Computed values

When NaBaBr3 (Cmcm) is calculated with DFT (r2SCAN), the net magnetization is 0.0 μB/atom.
When orthorhombic antimony selenoiodide (SbSeI) (Pnma, No. 62) is calculated with r²SCAN+rVV10, the cell volume per atom is 34 Å³ per atom. In the lab, SbSeI (Pnma) shows a volume of 31.15 Å³/atom (diffraction).